DFT results

[PBEsol] Mg₂TiSiO₆ (R3), +2% strain applied along the [0001] axis: calculated band gap = 3.36 eV
[r2SCAN] ordered Na₀.₅Li₀.₅MnO₂ (P2): largest spin moment on one atom = 3.564 μB
[PBEsol] cubic silver tantalate, (001) plane strained biaxially by +3%: volume = 13.0 Å³/atom; vs expt.: unstrained AgTaO3 (R3c): volume 12.10 Å³/atom (diffraction)
[LDA] cesium trichlorogermanate (CsGeCl₃) (R3m): mean electron effective mass = 0.09 m_e
[r2SCAN+D3(BJ)] TaMo₃S₇Te (Cm), (100) plane strained biaxially by -0.5%: volume = 19.0 Å³/atom
[PET-OMat-S (machine-learned potential)] Mn₃Co₃Al₂ intermetallic (P4̄m2) (remark: without LO-TO splitting): highest zone-center phonon frequency = 362 cm-1
[PBE] Ni6InSn (P4/mmm): spin polarisation near the Fermi level = -39.00 %, largest spin moment on one atom = 0.174 μB
[r2SCAN] Pb2TiTaO6 (P4/mmm): lattice constant a = 4.003 Å, lattice constant c = 8.027 Å, density = 9.541 g/cm³, mean distance to the nearest neighbour = 2.143 Å
[HSE03] ordered In₀.₅Al₀.₅N (P4̄m2), cell parameters taken from GaAlN₂: calculated band gap = 2.85 eV; vs expt.: In0.5Al0.5N (alloy, wurtzite, P63mc): optical gap 2.56 eV (film, sputtered on sapphire, degenerate n-type 10^20-10^21 cm-3, Burstein-Moss shifted)
[LDA] ordered HgTe₀.₅S₀.₅ (R3̄m), cell parameters taken from Ga₂TeS: density of states within about 0.2 eV of the Fermi level = 0.436 states/eV per atom, mean Fermi velocity = 6.926 10⁵ m/s
[PBEsol] Cu2O (Pn-3m), -1.5% uniaxial strain along [111]: energy relative to the unstrained cell = 0.130 meV/atom, uniaxial stress, positive in tension = -0.123 GPa
[PW91] VAl intermetallic (P6̄m2), cell parameters taken from TiAl: calculated band gap = 0.00 eV
[PBE] GeGaSbTe₄, isolated sheet: formation energy = -0.12 eV/atom
[PBE+D3(BJ)] MoSTe (P3̄m1), (0001) plane strained biaxially by -3%: energy relative to the unstrained cell = 26.66 meV/atom, mean in-plane stress, positive in tension = -7.165 GPa
[LDA] ordered Sn₀.₅Ge₀.₅S₂, isolated sheet: calculated smallest direct gap = 1.016 eV
[PBE+D3(BJ)] W₃ZrSe₈ (tungsten zirconium selenide) (Pmm2): formation energy = -0.65 eV/atom